- InTe (R3m), two-dimensional structure, 2-layer: PBE+D3(BJ) valence band maximum below the vacuum level 5.0 eV
- (100) Cs2PdI6 surface (I4/mmm), film thickness 9.2 Å: PBEsol valence band maximum below the vacuum level 5.8 eV
- (11-20) CuPt-type InGaAs2 surface, film thickness 6.2 Å: PBE valence band maximum below the vacuum level 4.9 eV
- KBiS2 (R-3m), (11-20) surface, 12.3 Å film: PBE valence band maximum below the vacuum level 4.4 eV
- (11-20) PbSnO2 surface (R3m), film thickness 5.7 Å: LDA valence band maximum below the vacuum level 4.7 eV
- (110) SrMgSe2 surface (P4/mmm), film thickness 5.9 Å: HSE06@PBE valence band maximum below the vacuum level 5.3 eV
- HfSSe, neutral Hf vacancy in a sheet, 36-atom cell: PBEsol valence band maximum below the vacuum level 6.2 eV
- (010) BaSrF2I2 surface (P2_1/m), film thickness 9.1 Å: PBE valence band maximum below the vacuum level 5.9 eV
- 3R-WS2 (R3m), sheet, 1 layer: LDA valence band maximum below the vacuum level 5.9 eV; vs measured: WS2 (R3m): ionisation energy 5.74 eV (film, 1 layer)
- (010) Sb2SSeTe surface (P2_1/m), film thickness 8.1 Å: PBEsol valence band maximum below the vacuum level 5.0 eV
- SnGeCr2Te6, two-dimensional structure: PBE+U (remark: doubtful) valence band maximum below the vacuum level 4.6 eV
- (110) zinc-blende SiGe surface, 7.9-Å-thick slab passivated with hydrogen: r²SCAN valence band maximum below the vacuum level 4.7 eV
- wurtzite AlSb (P63mc), (10-10) surface, 11.3 Å film: LDA valence band maximum below the vacuum level 5.1 eV; vs measured: AlSb (phase not stated): ionisation energy 5.22 eV (photothreshold)
- (100) HfZrO4 surface (P2_1), film thickness 10.1 Å: PBEsol valence band maximum below the vacuum level 7.1 eV
- (100) PNbS4 surface (I-4), film thickness 11.3 Å: r²SCAN (remark: doubtful: the cells may differ in a second way, such as a distortion that only some of them made, so their differences needn't come from the stated change) valence band maximum below the vacuum level 6.6 eV
- alpha-quartz SiO2 (P3121), (0001) surface, 9.1 Å film: PBE valence band maximum below the vacuum level 8.5 eV; vs measured: SiO2 (amorphous): ionisation energy 9.4 eV